DFT (r2SCAN) predicts that Fe7Ga (Fm-3m) has a net spin moment of 2.36 Bohr magnetons per atom.
SevenNet-0 (machine-learned potential) predicts that Al4BAs4Sb (R3m) (remark: without LO-TO splitting) has a maximum zone-center phonon frequency (no LO-TO splitting) of 523 cm^-1.
DFT (r2SCAN) predicts that HfTiMoZn (P4mm) has a ρab (phonon-limited, 300 K) of 29.36 μΩ cm, a c-axis electron-phonon resistivity at 300 K of 46.30 μΩ cm, a total EPC strength λ of 0.583 and an electron mean free path (EMFP) at 300 K of 3.414 nm.
rVV10 predicts that YClIBr (C2) has a bulk modulus of 11 GPa.
DFT (r2SCAN) predicts that Fr2Ga2Bi2O (C2/m) has a wavenumber of the lowest-lying optical phonon at the Brillouin zone centre (negative if imaginary) of 36.12 cm^-1.
DFT-PBEsol predicts that CaPb3F8 (Pm-3m) has an enthalpy of formation of -2.73 eV atom⁻¹.
DFT (r2SCAN) predicts that VTl2F4 (I4/mmm) ((001) plane strained biaxially by +2.4%) (remark: doubtful: the gap is so narrow that the bands may be crossed or inverted) has a theoretical band gap Eg of 0.14 eV.
hybrid DFT (HSE06) gives SrZnSi3 (I4mm) a DOS within ~0.2 eV of EF of 0.242 states/eV per atom.
PET-MAD-S 1.6 (machine-learned potential) predicts that Be2Zn3S3Te2 (R3m) has a C44 of 31.51 GPa, a polycrystalline Poisson's ratio ν (Hill average) of 0.269, a longitudinal wave velocity of the polycrystalline aggregate of 4.958 km s⁻¹, a polycrystalline transverse sound velocity of 2.786 km s⁻¹ and a Debye temperature from elastic constants of 335.4 K.
SG4 predicts that GaAlS2Se (Cm) (+1% biaxial strain in the (100) plane) (remark: without LO-TO splitting) has a maximum zone-center phonon frequency (no LO-TO splitting) of 487 cm^-1.
DFT-PBEsol gives K2NaP (F-43m) (remark: doubtful: two programs disagree under PBEsol) a polycrystalline transverse sound velocity of 2.005 km s⁻¹ and a Debye temperature from elastic constants of 224.3 K.
DFT (LDA) gives CaAgAs (I4/mmm) a DOS within ~0.2 eV of EF of 0.463 states/eV per atom.
hybrid DFT (HSE06) predicts that TiNbCAs (P63mc) has a theoretical band gap Eg of 0.00 eV.
PET-OMat-S (machine-learned potential) predicts that TaZrCrMo3 (R3m) has a bulk modulus of 206 GPa.
PET-MAD-S 1.6 (machine-learned potential) gives Na2LaBiTe4 (P2/m) a bulk modulus of 32 GPa.
DFT (r2SCAN) gives La2LuScO6 (P21/c) a lattice parameter a of 5.746 angstrom, a b-axis length of 5.908 angstrom, a c lattice constant of 10.03 angstrom, a density of 7.053 g/cc, an average nearest-neighbour interatomic distance of 2.176 angstrom and a ∠(a, c) of the conventional cell of 124.8 °.
DFT-PBEsol gives BeZn2Te3 (Imm2) (remark: without LO-TO splitting) a maximum zone-center phonon frequency (no LO-TO splitting) of 452 cm^-1.
DFT (r2SCAN) predicts that Pd3PtPb4 (Pm) has a DOS within ~0.2 eV of EF of 0.336 states/eV per atom.
DFT (r2SCAN) predicts that cobalt monoboride (CoB) (Pnma) ((001) plane strained biaxially by -0.8%) has an average volume per atom of 7.5 A^3/atom. Measurements on unstrained CoB (Pnma) find a volume of 7.86 Å³/atom (diffraction).
SG4 predicts that Ge3Si2C (P3m1) ((10-10) plane strained biaxially by -1%) has a DOS within ~0.2 eV of EF of 0.104 states/eV per atom, a total energy per atom referenced to zero strain of 2.297 meV/atom and an average of the two in-plane principal stresses (tension taken as positive) of -2.049 GPa.
DFT (LDA) gives wurtzite boron monophosphide (ε = +1.6% along [0001], all other strain components zero) a total energy per atom referenced to zero strain of 3.797 meV/atom and a uniaxial tensile stress (negative in compression) of 7.366 GPa.
DFT (r2SCAN) gives CaPbSO6 (P312) an average electron effective mass of 0.45 m0.
rVV10 predicts that ordered Ta0.5Nb0.5OBr2I (Cm) (-0.8% axial strain in the [001] direction) (remark: without LO-TO splitting) has a maximum zone-center phonon frequency (no LO-TO splitting) of 424 cm^-1.
PBEsol+DMFT gives hcp cobalt metal (+2% axial strain in the [1-100] direction) a largest local d moment surviving at long times in the paramagnet of 0.651 Bohr magnetons, a maximum instantaneous local moment of a d shell of 1.589 Bohr magnetons and a quasiparticle mass enhancement 1/Z of 2.024.